DFT results

| Compound | Symmetry | System | experimental value | Method | Result |
|---|---|---|---|---|---|
| cubic tin (Sn) | Fm3̄m, #225 | - | - | DFT (PBE) | lattice constant a 4.829 Å |
| trigonal ordered HfTe₀.₅Se₁.₅ | P3̄m1, #164 | Nb at the Hf position (next to 4 Se and 2 Te), 25% Nb | - | r2SCAN+D3(BJ) | lattice constant a 7.449 Å; lattice constant c 6.418 Å; mean distance from the doped site to its 6 nearest neighbours 2.690 Å; change in volume per atom -3.926 % |
| Al3PSb2 | Cm | - | - | DFT (PBEsol) | lattice constant a 7.239 Å; lattice constant b 12.57 Å; lattice constant c 4.183 Å |
| TaNbP2 | Imm2 | - | - | DFT (PBE) | lattice constant a 3.323 Å; lattice constant b 6.677 Å; lattice constant c 5.757 Å; density 8.732 g/cm³; mean distance to the nearest neighbour 2.542 Å; shortest distance between two atoms 2.542 Å |
| In2Sb2STe5 | P1 | - | - | PBE+D3(BJ) | lattice constant a 4.277 Å; lattice constant b 7.313 Å; lattice constant c 9.825 Å; density 6.329 g/cm³; mean distance to the nearest neighbour 2.823 Å; mean distance from S to its 3 nearest neighbours 2.725 Å |
| rhombohedral Bi₂Te₂Se | R3m, #160 | - | Bi2Te2Se (kawazulite, R-3m): density = 8.08 g/cm³ (calculated from X-ray cell) | PBE+D3(BJ) | lattice constant a 4.309 Å; lattice constant c 29.52 Å; density 7.895 g/cm³; mean distance to the nearest neighbour 3.023 Å; mean spacing of the layers 9.840 Å |
| monoclinic Ti₃NiSi₄ | Pm, #6 | - | - | r2SCAN meta-GGA | lattice constant a 4.919 Å; density 4.640 g/cm³; mean distance to the nearest neighbour 2.419 Å; β of the conventional cell 100.9 °; mean distance from Ti to its 8 nearest neighbours 2.648 Å |
| HfZrS2TeSe | Pm | Cl substituting for S (site 4 of 4), 1 in 8 | - | PBE+D3(BJ) | lattice constant a 6.406 Å; lattice constant b 3.698 Å; lattice constant c 12.53 Å; mean distance from the doped site to its 3 nearest neighbours 2.677 Å; change in volume per atom -0.017 % |
| trigonal TaGeSi | P3₂12, #153 | - | - | DFT (PBE) | lattice constant a 4.908 Å; lattice constant c 6.705 Å; density 10.03 g/cm³; mean distance to the nearest neighbour 2.634 Å; shortest distance between two atoms 2.624 Å |
| monoclinic ordered Cs₀.₅K₁.₅Se₃ | Cm, #8 | - | - | DFT (PBEsol) | lattice constant a 10.62 Å; lattice constant b 7.607 Å; lattice constant c 7.619 Å; density 3.910 g/cm³; mean distance to the nearest neighbour 2.781 Å; β of the conventional cell 91.69 ° |
| Cu3Ti-type Cu₃Sn | - | - | a = 4.32, b = 5.49, c = 4.74 Å (diffraction, on the paper's own axes), density = 8.9 g/cm³ (orthorhombic Cu3Ti type) | DFT (PBEsol) | lattice constant a 4.260 Å; lattice constant b 5.435 Å; lattice constant c 4.787 Å; density 9.269 g/cm³; mean distance to the nearest neighbour 2.599 Å; shortest distance between two atoms 2.567 Å |
| ordered W₀.₅Mo₀.₅SSe | - | Bi at the Se position (next to 1 Mo and 2 W) in a sheet, 1 in 12 | - | r2SCAN meta-GGA | lattice constant a 3.241 Å; lattice constant b 5.645 Å; height between the outermost atoms 3.722 Å; mean distance from the doped site to its 3 nearest neighbours 2.886 Å; change in area per atom 0.066 % |
| tetragonal CuAuSn | I4/mmm, #139 | - | - | DFT (PBE) | lattice constant a 4.167 Å; lattice constant c 12.94 Å; density 11.21 g/cm³; mean distance to the nearest neighbour 2.713 Å; shortest distance between two atoms 2.681 Å |
| orthorhombic NbWSi₄ | Cmmm, #65 | - | - | DFT (PBEsol) | lattice constant a 4.566 Å; lattice constant b 7.987 Å; lattice constant c 4.566 Å |
| monoclinic ordered MoS₁.₅Se₀.₅ | Cm, #8 | Ta at the Mo position (site 4 of 4), 25% Ta | - | PBE+D3(BJ) | lattice constant a 24.94 Å; lattice constant b 3.220 Å; lattice constant c 5.582 Å; mean distance from the doped site to its 6 nearest neighbours 2.477 Å; change in volume per atom 1.747 % |
| CdHg5Te6 | P1 | Bi substituting for Hg (site 2 of 5), 1 in 10 | - | DFT (PBEsol) | lattice constant a 4.447 Å; lattice constant b 7.656 Å; lattice constant c 11.38 Å; mean distance from the doped site to its 4 nearest neighbours 3.102 Å; change in volume per atom -1.312 % |